As measured, unstrained Ba2WO5 (Pnma) has a band gap of 3.9 eV (powder, UV-vis diffuse reflectance). Calculations on Ba2WO5 [#62] (uniaxially strained by +2% along [001]) with HSE06 yield a calculated smallest direct gap of 4.316 eV.

Experiment gives unstrained MgSiO3 (phase not stated) a static permittivity of 6 (ceramic, at 1 MHz). With r2SCAN, we obtain for akimotoite (magnesium metasilicate) [#148] (uniaxially strained by -0.75% along [1-100]) a static permittivity of 9.

Calculations on CuBC4N4 (copper(I) tetracyanoborate) [#215] (biaxially strained by +2.4% in the (111) plane) with LDA yield a calculated band gap of 3.3 eV.

With TPSS, we obtain for tetragonal hafnium dioxide (under +1.8% shear between [001] and [110]) an energy relative to the unstrained cell of 0.391 meV/atom and a shear stress of 0.621 GPa.